Simulation summary

RPBE gives the (0001) surface of Fe6CoGe (space group R-3m) a RPBE-calculated nitrogen adsorption energy ΔE_N* of -0.51 eV.
DFT-PBEsol predicts that the (110) facet of D8m V5Si3 has a surface formation energy of 2.87 J/m².
r2SCAN+rVV10 gives In31CrTe16S32 (space group Cm) (remark: the magnetic order is undecided) a max. atomic moment of 2.68 μ_B, a magnetisation μ0M of 0.01 T and an E(lowest non-FM order) − E(FM) of 0.0 meV per magnetic atom.
DFT (r2SCAN) gives K2CuNbS4 (space group Fddd) a calculated smallest direct band-gap energy Eg,dir of 2.41 eV.
hybrid DFT (HSE06) predicts that LiPa3O8 (space group Pm-3m) has a calculated band-gap energy of 4.13 eV.
DFT (r2SCAN) predicts that the (11-21) facet of GdPdPb (space group P-62m) has a surface formation energy of 0.91 J/m².
DFT (r2SCAN) predicts that CuPdSe2 (space group Pmna) has a D_calc of 6.36 g/cc, an energy relative to competing phases of 35 meV atom⁻¹, an energy of cohesion of 3.52 eV/atom and a DOS at the Fermi level of 0.29 per eV per atom.
a Pourbaix diagram (r2SCAN, with tabulated energies of ions and oxides) predicts that TaV3C (space group Pnma) (pH: 7) has an aqueous decomposition free energy ΔG_pbx at 1.23 V and pH 7 of 7.11 eV/atom, a dissolved plus gaseous atom fraction on an O- and H-free basis (pH = 7, E = 1.23 V) of 60 % and a Pilling–Bedworth ratio for the O-containing solids formed at pH 7 and 1.23 V of 1.9.
DFT (r2SCAN) predicts that W2MoMn3B4 (space group Amm2) has a volume of 10.2 Å^3/atom.
HSEsol gives Mg8Be7SnTe16 (space group I-4) a D_calc of 4.45 g/cc and an energy relative to competing phases of 85 meV atom⁻¹.
DFT (r2SCAN) predicts that TaV2C2 (space group R-3m) has a volume of 11.1 Å^3/atom.
r2SCANh predicts that TlAg7Cd4Ge4S16 (space group P1) has a ΔHf of -0.47 eV/atom.
r2SCAN+rVV10 predicts that Sn5O6 (space group P21/c) has a bulk elastic modulus of 34 GPa.
r2SCANh gives Sr23Sn4VO32 (space group Cmmm) a ΔHf of -2.75 eV/atom.
DFT (r2SCAN) gives CuAlP2S6 (space group R3) a ΔHf of -0.54 eV/atom.
r2SCAN+rVV10 predicts that the (12-32) surface of rhombohedral KNbO3 (space group R3m) has a surface formation energy of 1.19 J/m².
DFT (r2SCAN) gives the (20-1) facet of Ti6C2N (space group C2/m) a surface formation energy of 2.39 J/m².
r2SCAN+rVV10 gives the (100) facet of SiTeS (space group P21/c) an E_vac − E_VBM of 5.76 eV.
r2SCAN+rVV10 predicts that Ag2HgSnSe2S2 (space group P1) has a minimum site-exchange energy of two unlike atoms of 0.20 eV.
DFT (r2SCAN) gives the (110) surface of Ta3Os2 (space group I4/mmm) a surface formation energy of 2.65 J/m².
DFT-PBEsol gives Bi4InTe7 (space group P-3m1) a Wulff-shape surface energy Σγ_hkl A_hkl/ΣA_hkl of 0.18 J/m², a Wulff area ratio A_{hkl}/A_total for the dominant form of 60 %, a flatness of the minimum-surface-energy crystal shape of 3.535, a particle elongation (Gibbs–Wulff construction) of 1 and a formation energy of a 5 nm nanoparticle of -0.155 eV/atom.
DFT-PBEsol gives Heusler Ni2TiSn a volume of 13.8 Å^3/atom. Measurements on Ni2TiSn (Fm-3m) find a volume of 14.11 Å³/atom (diffraction).
DFT (r2SCAN) gives Er9Ni18Al27N (space group P-6m2) (spin polarization neglected) (remark: 4f levels left out) a calculated band-gap energy of 0.00 eV.
r2SCAN+rVV10 gives the (211) facet of In32SiP31 (space group P-43m) a surface formation energy of 1.02 J/m².